| formula | space group | system | measured | method | remark | result |
|---|---|---|---|---|---|---|
| WMoAl10 | P312 | - | - | r2SCAN | - | density of states within about 0.4 eV of the Fermi level 0.175 states/eV per atom |
| L12 GaPt₃ | Pm-3m, #221 | - | - | CHGNet 0.3.0 (machine-learned potential) | without LO-TO splitting | highest zone-center phonon frequency 132 cm⁻¹ |
| GaAlP2 | Cm | +1% biaxial strain in the (010) plane | - | PBE | - | energy relative to the unstrained cell 2.099 meV/atom; mean in-plane stress, positive in tension 1.677 GPa |
| AgMg3 | P63/mmc | on the lattice of AgPb3 | - | PBE | doubtful | density of states within about 0.2 eV of the Fermi level 0.405 states/eV per atom |
| AlGa₂P₃ | Cm, #8 | - | - | PBEsol | - | volume 20.2 Å³ per atom |
| ordered Mg₀.₂Cd₀.₄Zn₀.₄O | C2/m, #12 | under uniaxial strain of -0.75% in the [100] direction | - | PBE | - | longest distance from Zn to its first shell of neighbours 2.303 Å; mean transverse strain 0.266 % |
| Ti2NbVO8 | Immm | - | - | PBE+rVV10L | - | calculated band gap 0.00 eV |
| PtNa₂H₄ | I4/mmm, #139 | - | - | PBEsol | - | calculated smallest direct gap 2.064 eV |
| In₄AgNi | I422, #97 | - | - | SevenNet-0 (machine-learned potential) | without LO-TO splitting | highest zone-center phonon frequency 146 cm⁻¹ |
| ordered Al₀.₅In₀.₅ | P4/mmm, #123 | under uniaxial strain of +4.5% in the [001] direction | - | PBE | - | density of states within about 0.2 eV of the Fermi level 0.471 states/eV per atom; uniaxial stress, positive in tension 1.849 GPa |
| MoZrCl₄ | P2/m, #10 | - | - | rev-vdW-DF2 | - | mean distance from the Zr site to its 6 nearest neighbours 2.581 Å |
| VNb₂Mo₃S₁₂ | - | freestanding sheet, biaxially strained in plane by +3% | - | PBEsol | - | work function 6.13 eV |
| Si₆C₅Ge | Cm, #8 | +2.4% equibiaxial strain in (001) | - | PET-OMAD-S (machine-learned potential) | - | energy relative to the unstrained cell 16.79 meV/atom; mean in-plane stress, positive in tension 9.222 GPa |
| Ni₆FeMn | P4/mmm, #123 | biaxially strained by -3.6% in the (001) plane, cell otherwise fixed | - | PET-OMat-S (machine-learned potential) | - | energy relative to the unstrained cell 36.35 meV/atom; mean in-plane stress, positive in tension -15.61 GPa |
| GaSe | - | sheet | - | PBEsol+D3 | - | electron affinity 3.71 eV |
| GaMn₃ | Pm-3n, #223 | - | GaMn3 (D0_22, I4/mmm): saturation moment per atom 0.1 μB | PBE | - | net magnetic moment 0.23 μB per atom |
| half-Heusler NiHoSb | - | - | volume 20.46 Å³/atom (diffraction) | PBEsol | - | volume 20.5 Å³ per atom |
| Na2SnMoO6 | R-3 | - | - | SCAN | doubtful: it includes the strain energy of another functional's geometry | formation energy -2.07 eV per atom |
| LuScO₃ | R-3c, #167 | - | - | SevenNet-l3i5 (machine-learned potential) | - | formation energy -3.39 eV per atom |
| Co₃MgO₄ | P3m1, #156 | - | - | BLYP | not the ground state | largest spin moment on one atom 2.544 μB |
| AgCr₆Ge₄ | R-3m, #166 | - | - | PBE | - | net magnetic moment 0.00 μB per atom |
| rock-salt silver monofluoride | - | - | - | TPSS | doubtful | density of states within about 0.2 eV of the Fermi level 0.121 states/eV per atom |
| LiSbSe2 | Cm | - | - | LDA | - | volume 22.3 Å³ per atom |
| Nb₂AgLiO₆ | R3, #146 | - | - | PBEsol | doubtful: it includes the strain energy of another functional's geometry | formation energy -2.24 eV per atom |